Simulation summary

CuNaH2S2 (Pccm), +0.5% (010) biaxial strain / r2SCAN meta-GGA / lattice constant a 4.709 Å / b lattice parameter 6.512 Å / unit-cell edge length c 6.410 Å / density 2.579 g/cm^3 / average nearest-neighbor distance 1.760 Å / shortest S–X distance (X in the first shell) 1.353 Å
Ba2Bi2O2Se3 (C2/m) / DFT (PBEsol) / lattice constant a 13.93 Å / b lattice parameter 4.169 Å / unit-cell edge length c 9.761 Å / density 6.790 g/cm^3 / average nearest-neighbor distance 2.488 Å / β (conventional cell) 123.9 degrees
Mn3S2Se (I-4m2), NSP calculation / DFT (PBE) / lattice constant a 3.559 Å / unit-cell edge length c 15.57 Å / density 5.184 g/cm^3 / average nearest-neighbor distance 2.170 Å
SrCu2O2 (I41/amd), +2% biaxial strain in the (001) plane / DFT (PBE) / lattice constant a 5.655 Å / unit-cell edge length c 9.750 Å / density 5.255 g/cm^3 / average nearest-neighbor distance 1.980 Å / shortest Cu–X distance (X in the first shell) 1.865 Å / longest Cu bond length in the first coordination shell 1.865 Å; vs measured: unstrained SrCu2O2 (I41/amd): a = 5.48 Å (single crystal, X-ray diffraction), density 5.51 g/cm³ (single crystal, direct density measurement)
indium gallium nitride InGa5N6 (Cm) / DFT (PBEsol) / lattice constant a 11.96 Å / b lattice parameter 3.233 Å / unit-cell edge length c 7.720 Å / density 6.315 g/cm^3 / average nearest-neighbor distance 1.957 Å / β (conventional cell) 105.3 degrees
ZnPrSbO (P4/nmm) / DFT-LDA / lattice constant a 4.050 Å / unit-cell edge length c 9.289 Å / density 7.500 g/cm^3 / average nearest-neighbor distance 2.493 Å; vs measured: a = 4.176, c = 9.451 Å (powder, 293 K, X-ray diffraction)
Hf6Co7Ga8Al8 intermetallic (Fm-3m) / DFT (PBE) / lattice constant a 12.00 Å
zirconium molybdenum chromium nitride Zr2Mo5CrN8 (P2/m), +1.2% (001) biaxial strain / DFT (PBEsol) / lattice constant a 5.014 Å / b lattice parameter 2.915 Å / unit-cell edge length c 11.23 Å / density 8.357 g/cm^3 / average nearest-neighbor distance 2.141 Å / shortest Zr–X distance (X in the first shell) 2.236 Å
Mg4CdS4Te (R3m), +2% (0001) biaxial strain / DFT (PBE) / lattice constant a 4.240 Å / unit-cell edge length c 50.24 Å / density 2.965 g/cm^3 / average nearest-neighbor distance 2.523 Å / shortest Te–X distance (X in the first shell) 2.769 Å / longest Te bond length in the first coordination shell 2.826 Å
Ga2Al2GeO8 (Cm), +1% uniaxial strain along [001] / DFT (PBEsol) / lattice constant a 11.96 Å / b lattice parameter 2.963 Å / unit-cell edge length c 9.390 Å / density 4.803 g/cm^3 / average nearest-neighbor distance 1.831 Å / shortest O–X distance (X in the first shell) 1.766 Å
magnesium zinc telluride MgZn2Te3 (Cm), +1% uniaxial deformation along [100] / r2SCAN meta-GGA / lattice constant a 16.52 Å / b lattice parameter 4.384 Å / unit-cell edge length c 10.48 Å / density 4.894 g/cm^3 / average nearest-neighbor distance 2.676 Å / shortest Mg–X distance (X in the first shell) 2.749 Å
VWCN (R3m) / r2SCAN meta-GGA / lattice constant a 3.028 Å / unit-cell edge length c 14.82 Å / density 11.04 g/cm^3 / average nearest-neighbor distance 2.065 Å / shortest W–X distance (X in the first shell) 2.140 Å / longest W bond length in the first coordination shell 2.170 Å